DFT results

Compound  Symmetry  Method  Longitudinal wave speed c_L in a polycrystal [km/s]  Transverse elastic wave velocity in the polycrystal [km/s]  θ_D from the mean sound velocity [K]  experiment
Cu3Ni intermetallic  Pm-3m, no. 221  MACE-MPA-0 (machine-learned potential)  4.891  2.477  363.9  -
L12 SnPt3  Pm-3m, no. 221  CHGNet 0.3.0 (machine-learned potential)  3.781  0.876  116.5  -
cubic NbSrO3  -  PET-OMat-S (machine-learned potential)  6.882  3.583  499.2  -
Au  Fm-3m  EAM (force field)  3.196  1.283  165.4  longitudinal speed of sound = 3.24 km/s (polycrystal, 295 K), transverse speed of sound = 1.194 km/s, Debye temperature = 170 K (fcc, 298 K)
cubic ZrBaO3  Pm-3m, no. 221  SevenNet-l3i5 (machine-learned potential)  6.690  3.853  511.8  Debye temperature = 544 K (from elastic constants, ultrasonic pulse echo)
Ga2AlAs3 (gallium aluminum arsenide)  I-4m2, no. 119  AM05  5.133  2.991  348.0  -
AuO2 (gold oxide)  Fd-3m, no. 227  MACE-MPA-0 (machine-learned potential)  4.245  1.999  264.3  -
TiWCu4 intermetallic  F-43m, no. 216  EAM (force field)  4.883  2.554  359.6  -